M-YTaO4 (C2/c), +2% uniaxial strain along [100] by HSE06 → calculated band gap Eg 5.81 eV; vs observed: unstrained YTaO4 (C2/c): band gap = 5.0 eV (transmittance)
NbPt2Ge3 (Pm, monoclinic) by HSE06 → calculated band gap Eg 0.00 eV
CaCu4In (F-43m, cubic), ε_[001] = -1.5%, uniaxial by HSE03 → calculated band gap Eg 0.00 eV
ordered In0.75Al0.25As (R3m, rhombohedral) by DD-r2SCANH+SOC → calculated band gap Eg 0.78 eV
CsBeBr3 (C2/m, monoclinic) by HSE06 → calculated band gap Eg 6.01 eV
CaAgSb (P63mc, hexagonal) by PBEsol+D3(BJ) → calculated band gap Eg 0.00 eV
cubic spinel cadmium indate by DSH → calculated band gap Eg 3.53 eV
Ca4As2ClI (R-3m, rhombohedral) by r2SCANh+SOC → calculated band gap Eg 2.25 eV
BeCdGeS3O (P1, triclinic), biaxially strained by -1% in the (010) plane by HSE06 → calculated band gap Eg 2.99 eV
HfTiNbCu (P4mm) by WC → calculated band gap Eg 0.00 eV
Ba3HfZr2O9 (P-3m1, trigonal), strained +3.38% in shear between [0001] and [11-20] by SCAN0 → calculated band gap Eg 5.82 eV
HgCd2Zn3Te6 (P3m1, trigonal) by mTASK → calculated band gap Eg 1.37 eV
Rb4Li4Te3Se (I4mm) by HSE06 → calculated band gap Eg 3.05 eV
CdZnSeTe (P3m1, trigonal), biaxially strained by -3% in the (0001) plane by B3LYP → calculated band gap Eg 1.14 eV
RbK2OCl (P4/mbm) by LDA (VWN) → calculated band gap Eg 0.78 eV
GaNbO4 (gallium niobate) (C2/m, monoclinic), biaxially strained by +4.5% in the (010) plane by HSE06 → calculated band gap Eg 5.36 eV
3C-SiC (F-43m), +1% biaxial strain in the (111) plane, other dimensions held by HSE06 → calculated band gap Eg 2.27 eV; vs observed: unstrained SiC (3C, F-43m): band gap = 2.3 eV (indirect)
ordered Cd0.6Hg0.4S (I-4m2, tetragonal) by HSE06 → calculated band gap Eg 1.28 eV
CaCu3Si (I4mm, tetragonal), constrained to the CaPt3Si lattice by HISS → calculated band gap Eg 0.00 eV
AlPSSe3 (P1) by HSE06 → calculated band gap Eg 2.51 eV
Sc4SiSe3 (I4/mmm, tetragonal), ε_[100] = +2%, uniaxial by HSE06 → calculated band gap Eg 0.00 eV
Tl2ZrF6 (P-3m1, trigonal), ε_biax = +3% in the (0001) plane, all other strains zero by HSE06 → calculated band gap Eg 6.13 eV
V2MoO8 (Cmm2, orthorhombic) by HSE12 → calculated band gap Eg 2.64 eV
Ba2TiSnO6 (Amm2, orthorhombic) by AK13 → calculated band gap Eg 2.87 eV
corderoite (Hg3S2Cl2) by PBEsol+D3(BJ) → calculated band gap Eg 1.95 eV; vs observed: band gap = 2.56 eV (indirect)
BaAu2Te2 (P-3m1) by optPBE-vdW → calculated band gap Eg 0.00 eV
Pt5SnP (P4/mmm, tetragonal) by HSE06 → calculated band gap Eg 0.00 eV
TaTi3Ge2 (I4mm, tetragonal) by HSE06 → calculated band gap Eg 0.00 eV
Rb2SiGeH6 (Pm, monoclinic) by r2SCANh+SOC → calculated band gap Eg 3.01 eV
KTlSeS (Ima2, orthorhombic), ε_[010] = +1.5%, uniaxial by HISS+SOC → calculated band gap Eg 2.39 eV
ordered ZrIn0.5Al0.5 (P4/mmm, tetragonal) by HSE06 → calculated band gap Eg 0.00 eV
Zr2SnGeO8 (Cmmm, orthorhombic) by LDA → calculated band gap Eg 1.65 eV